Benchmark for Na2In2GeSe6 (Cc)

Volume
- calculated, r²SCAN: 29.26 Å³/atom
- calculated, rVV10: 29.45 Å³/atom
- calculated, LDA: 27 Å³/atom
- calculated, vdW-DF3-opt2: 28.59 Å³/atom
- calculated, rev-vdW-DF2: 28.91 Å³/atom
- calculated, HSE06: 29.8 Å³/atom
- calculated, AM05: 29.73 Å³/atom
- calculated, GGA-PBE: 30.5 Å³/atom
- calculated, PBE0: 29.71 Å³/atom
- calculated, revTPSS: 29.56 Å³/atom
- calculated, GGA-PBEsol: 28.55 Å³/atom
- calculated, HSEsol: 28.53 Å³/atom
- calculated, vdW-DF-cx: 28.61 Å³/atom
- calculated, r²SCAN+D3: 28.34 Å³/atom
- experiment: 28.33 Å³/atom (293 K, diffraction)

Band gap
- calculated, LAK: 2.05 eV
- calculated, HISS, on the r²SCAN+rVV10 structure: 2.74 eV
- calculated, GGA-PBE: 1.40 eV
- calculated, HSE06: 2.39 eV
- calculated, B3LYP, on the r²SCAN+rVV10 structure: 2.71 eV
- calculated, vdW-DF2: 0.95 eV
- calculated, GGA-PBEsol: 1.34 eV
- calculated, HSE06, on the r²SCAN+rVV10 structure: 2.39 eV
- calculated, r²SCANh, on the r²SCAN+rVV10 structure: 2.41 eV
- calculated, PBEsol-1/2, on the r²SCAN+rVV10 structure: 2.21 eV
- calculated, BEEF-vdW: 1.42 eV
- calculated, MS2: 2.01 eV
- calculated, r²SCANh: 2.51 eV
- calculated, PBE0: 3.16 eV
- experiment: 2.47 eV (powder, UV-vis-NIR diffuse reflectance)

Density
- calculated, r²SCAN: 4.24 g/cm³
- calculated, r²SCAN+rVV10: 4.37 g/cm³
- experiment: 4.38 g/cm³ (monoclinic, calculated from X-ray cell)